DFT results

Within r2SCAN+U, CuSO4 (Pnma) is found to have an atomic volume of 11.3 A^3/atom. Measurements on CuSO4 (Pnma) find a volume of 11.27 Å³/atom (100 K, diffraction).